DFT results

Ag2HgSiTe3Se [Cm], point defect Hg_Si; the study of a defect in DD-RSH-CAM (with r2SCAN+rVV10's lattice and size correction); defect's acceptor level by DD-RSH-CAM, above the valence-band top 0.13 eV; defect's deepest level by DD-RSH-CAM, from the nearer band edge 0.45 eV
ScGa24Al7N32 [P1]; r2SCANh; calculated band gap with spin-orbit coupling 3.67 eV; density 5.47 g/cm³; energy above competing phases 20 meV/atom
Ca8In15SbO32 [R-3m]; r2SCANh; calculated band gap with spin-orbit coupling 1.70 eV; density 5.56 g/cm³; energy above competing phases 50 meV/atom
Zr6PtGa [P4/mmm]; r2SCAN; magnetic moment 0.00 μB per atom
CuAu-ordered Ga2AsP [P-4m2]; DD-r2SCANH with spin-orbit coupling; calculated band gap 1.91 eV; vs observed: Ga2AsP (alloy, F-43m): band gap = 2.0 eV (300 K)
Li2Ta4O11(01-12) slab [R-3c]; r2SCAN; adsorption energy of H2O on a metal or metalloid ion -1.31 eV; adsorption energy of NH3 on a metal or metalloid ion -1.45 eV; adsorption energy of H2O on a metal or metalloid ion less that of NH3 0.15 eV
Cu2CdSiTe2S2 [C2]; r2SCAN+rVV10; shear modulus 26 GPa; Young's modulus 70 GPa
CaLa12Ni6 [Im-3]; r2SCAN+rVV10; formation energy -0.16 eV per atom
LiEuCu2As2 [P-3m1]; r2SCAN; magnetic moment 0.00 μB per atom
potassium tetrachloroplumbate(II) [Pbam]; r2SCAN+rVV10; density 3.32 g/cm³; energy above competing phases 14 meV/atom; cohesive energy 3.39 eV/atom
Sr2CaWO6 [P21/c]; DD-RSH-CAM with spin-orbit coupling; calculated band gap 5.96 eV; vs observed: band gap = 3.51 eV (double perovskite, powder, optical gap quoted from earlier work)
γ-indium(III) selenide; HSE06; volume 30.2 Å³ per atom; vs observed: volume = 28.22 Å³/atom (diffraction)
Ba2ZnV2O8(10-1) slab [P21/c]; r2SCAN+U; surface energy 0.68 J/m²
ScTaOs2 [Fm-3m]; r2SCAN; density 15.68 g/cm³; energy above competing phases -92 meV/atom; cohesive energy 7.66 eV/atom; states at Fermi level 0.09 per eV per atom
HfCuGe2(103) slab [P4/nmm]; r2SCAN; surface energy 1.53 J/m²
CaCoOSe(10-10) slab [P63mc]; r2SCAN+rVV10; surface energy 0.77 J/m²
Mg2CdSeS2 [Cmc21], point defect Ga_i; r2SCAN+rVV10, against HSE06's band edges; defect's donor level, below the conduction-band bottom 0.36 eV; defect's acceptor level, above the valence-band top 3.08 eV; defect's deepest level, from the nearer band edge 0.93 eV
copper(I) vanadate [I-42m]; HSE06; calculated least direct gap 2.01 eV; vs observed: optical gap = 1.17 eV (roughly, at an unstated temperature, by diffuse reflectance, on a powder)
CsCl-type IrGa [Pm-3m], no spin; r2SCAN; volume 13.9 Å³ per atom; vs observed: IrGa (Pm-3m): volume = 13.55 Å³/atom (diffraction)
Ta2V3Si(11-21) slab [P63/mmc]; PBEsol; surface energy 2.85 J/m²
Sc4C2Cl5 [C2/m]; r2SCAN+rVV10; magnetic moment 0.00 μB per atom
Al5As3Se3 [Cm]; r2SCAN+rVV10; density 3.82 g/cm³; energy above competing phases 25 meV/atom; cohesive energy 4.03 eV/atom
MnCdSb [P4/nmm]; r2SCAN; elongation of the equilibrium shape 1; flatness of the equilibrium shape 1.08; share of the equilibrium shape on its main form of face 49 %; mean surface energy of the equilibrium shape 0.551 J/m²; formation energy of a 5 nm particle -0.020 eV per atom; sphericity of the equilibrium shape 0.93
Ba3CuAu2(001) slab [Pnma]; r2SCAN+rVV10; work function 2.66 eV
zirconium disulfide [P-3m1], start: r²SCAN; G₀W₀@r2SCAN; least direct gap by G0W0 from r2SCAN 2.40 eV; excess of the least direct gap over the band gap by G0W0 from r2SCAN 0.81 eV
orthorhombic bismuth selenide [Pnma]; HSE06; calculated least direct gap 1.53 eV; calculated band gap with spin-orbit coupling 0.99 eV; vs observed: Bi2Se3 (quintuple-layer structure, R-3m): band gap = 0.3 eV (ARPES); Bi2Se3 (tetradymite, R-3m): band gap = 0.27 eV (298 K)
Cu3Sn(10-10) slab [P63/mmc]; r2SCAN (remark: on (10−10), next to Cu); barrier to splitting gaseous H2 in r2SCAN 0.573 eV; energy of H2's fragments side by side in r2SCAN 0.19 eV; transition-state energy for splitting H2 in r2SCAN 0.57 eV
zinc titanium nitride(210) slab [Pna21]; r2SCAN+rVV10 (remark: perhaps lowered by a distortion); surface energy 2.00 J/m²
Ti5SiSb2 [I4/mcm]; PBEsol; magnetic moment 0.00 μB per atom
KGeON [Pca21]; r2SCAN; bulk modulus 82 GPa
LiSrP [P63/mmc]; r2SCAN; density 3.13 g/cm³; energy above competing phases -69 meV/atom; cohesive energy 3.41 eV/atom
KCuO [I4/mmm]; r2SCAN; formation energy -1.10 eV per atom